{"formula": "Tl3AsS4", "sg": "Pnma", "case": "after r2SCAN+rVV10 structural relaxation", "xc": "G₀W₀@HSE06", "computed electronic band gap [eV]": 2.75, "lab value": "band gap = 1.8 eV"}
{"formula": "FeBr2", "sg": "P-3m1", "xc": "DFT-LDA", "formation energy from the elements [eV per atom]": -0.27, "lab value": "formation enthalpy = -60.02 kcal/mol (298 K)"}
{"formula": "LaNiC2", "sg": "Amm2", "xc": "AM05", "vL [km/s]": 6.16, "transverse sound velocity [km/s]": 3.51, "Debye temperature TD [K]": 485, "lab value": "Debye temperature = 445 K (orthorhombic Amm2, calorimetric, low-temperature specific heat)"}
{"formula": "TbVO4", "sg": "I41/amd", "xc": "PBE0", "elastic constant C33 [GPa]": 331, "elastic constant C44 [GPa]": 49.7, "elastic constant C66 [GPa]": 17.7, "lab value": "C66 = 13.1 GPa"}
{"formula": "Cr2(SO4)3", "sg": "R-3", "xc": "HSEsol", "computed direct gap Eg^dir [eV]": 4.86}
{"formula": "rock-salt AgF", "sg": "Fm-3m", "xc": "revPBE", "volume per atom [Å3/atom]": 16.8, "lab value": "volume = 14.89 Å³/atom (diffraction)"}
{"formula": "InF3", "sg": "R-3c", "xc": "r2SCAN meta-GGA", "volume per atom [Å3/atom]": 14.8, "lab value": "volume = 15.19 Å³/atom (diffraction)"}
{"formula": "fluorite-type SrCl2", "sg": "Fm-3m", "xc": "revPBE", "frequency of the q = 0 transverse optical mode [cm^-1]": 111, "lab value": "zone-centre TO phonon = 147 cm⁻¹ (fluorite)"}
{"formula": "inverse spinel CoFe2O4", "sg": "Imma", "xc": "rev-vdW-DF2", "bulk modulus B [GPa]": 177, "lab value": "CoFe2O4 (alloy, Fd-3m): bulk modulus = 176.1 GPa (synchrotron X-ray diffraction in He or Ne)"}
{"formula": "antiperovskite Fe4N", "xc": "rVV10", "volume per atom [Å3/atom]": 11.0, "lab value": "Fe4N (P-43m): volume = 10.89 Å³/atom (diffraction)"}
{"formula": "RbTbSe2", "sg": "R-3m", "xc": "DFT-LDA", "volume per atom [Å3/atom]": 28.6, "lab value": "volume = 30.37 Å³/atom (153 K, diffraction)"}
{"formula": "L12 Fe3Pt", "sg": "Pm-3m", "xc": "AM05", "spin moment of iron [Bohr magnetons]": 2.13, "spin moment of platinum [Bohr magnetons]": 0.04, "lab value": "ordered moment = 2.7 μB (for Fe), ordered moment = 0.5 μB (ordered fcc, for Pt)"}